Ga4Te3Se [P3m1], +0.75% biaxial strain in the (0001) plane; PET-OMAD-S+D3(BJ) (machine-learned potential); cell volume per atom: 27.0 A^3/atom
monoclinic ordered CuAlS1.5Se0.5 [C2, no. 5]; PET-OMAD-S+D3(BJ) (machine-learned potential); heat of formation: -0.79 eV/atom
rhombohedral InScO3 [R32, no. 155], +3% biaxial strain in the (0001) plane; DFT-PBEsol; cell volume per atom: 12.5 A^3/atom
TiGeO4 [Pmn21]; DFT-PBE; heat of formation: -2.33 eV/atom
monoclinic Sn2OF2 [C2/m, no. 12], -0.5% biaxial strain in the (001) plane; rev-vdW-DF2; a-axis lattice constant: 9.164 Å; lattice constant b: 7.867 Å; lattice parameter c: 5.202 Å; ρ: 5.214 g/cm³; average distance from each atom to its closest neighbor: 2.138 Å; minimum distance from O to its nearest neighbors: 2.079 Å; vs lab value: Sn2OF2 (C2/m): a = 9.296, b = 8.076, c = 5.074 Å (diffraction structure determination, on the paper's own axes); unstrained Sn2OF2 (C2/m): density 5.11 g/cm³ (single crystal, measured density)
HgZrCO [P3m1]; optB88-vdW (remark: doubtful: the gap is so narrow that the bands may be inverted); electron effective mass: 0.40 m_e
rhombohedral AlInNSb [R3m, no. 160]; SCAN; cell volume per atom: 21.5 A^3/atom
ZrSnSSe3 [P3m1]; PBE+D3(BJ); computed energy band gap: 0.38 eV
LaIr2 [Fd-3m], on the lattice of SrIr2; DFT-PBE (remark: doubtful); near-Fermi-level density of states (DOS, window half-width ≈ 0.2 eV): 0.508 states/eV per atom
Sr2PbO4 [I4/mmm], at 4 GPa; MACE-MPA-0 (machine-learned potential); cell volume per atom: 16.1 A^3/atom; vs lab value: Sr2PbO4 (Pbam) at ambient pressure: volume 15.47 Å³/atom (diffraction)
hexagonal ordered Cd0.5Zn0.5S0.5Se0.5 [P-6m2, no. 187], on the lattice of PbZnSSe; DFT-HSE06; computed direct band gap: 0.543 eV; vs lab value: Cd0.5Zn0.5S0.5Se0.5 (wurtzite, P63mc): band gap 2.43 eV (film, 300 K, optical transmission)
tetragonal ordered CaHf0.5Zr0.5O3 [I4/m, no. 87], on the lattice of Sr2HfZrO6; revTPSS; computed energy band gap: 4.02 eV
trigonal Sn2Ge5Si5 [P3m1, no. 156]; DFT-PBEsol; cell volume per atom: 23.4 A^3/atom
K2NiO2 [I4/mmm], -3.6% biaxial strain in the (001) plane, other dimensions held; DFT-PBEsol; lowest Γ-point phonon frequency excluding acoustic modes (imaginary reported as negative): 88.63 1/cm
cubic ZrSrO3 [Pm-3m, no. 221]; CHGNet 0.3.0 (machine-learned potential); cell volume per atom: 14.8 A^3/atom; vs lab value: ZrSrO3 (Pnma): volume 13.79 Å³/atom (diffraction)
hexagonal NbSe2 [P6_3/mmc, no. 194]; PBE+D3(BJ); cell volume per atom: 20.6 A^3/atom; vs lab value: volume 21.44 Å³/atom (diffraction)
rhombohedral NbZr7C4 [R3m, no. 160]; DFT-PBE; computed energy band gap: 0.00 eV
rhombohedral NiO [R-3m, no. 166], +3% uniaxial strain along [11-20]; DFT (LDA); magnetic moment per atom: 0.00 μB per atom
tetragonal ZrS [P4/nmm, no. 129]; DFT-r2SCAN; cell volume per atom: 18.0 A^3/atom; vs lab value: volume 19.88 Å³/atom (diffraction)
monoclinic Ni3IrSi4 [Pm, no. 6], +1.5% biaxial strain in the (010) plane; DFT-PBEsol; near-Fermi-level density of states (DOS, window half-width ≈ 0.2 eV): 0.270 states/eV per atom; elastic strain energy: 1.967 meV atom⁻¹; mean in-plane normal stress in the tension-positive convention: 1.743 GPa
tetragonal As2S2Te [I4_1md, no. 109], on the lattice of Ga2S2Te; DFT-PBEsol; average distance from each atom to its closest neighbor: 2.522 Å; average distance from the As site to its 4 nearest neighbors: 2.593 Å
monoclinic BaN2 [C2/c, no. 15]; DFT-r2SCAN; cell volume per atom: 18.5 A^3/atom; vs lab value: volume 18.37 Å³/atom (295 K, diffraction)
VTe2, nanosheet, on the lattice of MoTe2; CHGNet 0.3.0 (machine-learned potential); lowest Γ-point phonon frequency excluding acoustic modes (imaginary reported as negative): 62.97 1/cm
orthorhombic Ti3W3ZrHfSi8 [Pmm2, no. 25]; BLYP; near-Fermi-level density of states (DOS, window half-width ≈ 0.4 eV): 0.558 states/eV per atom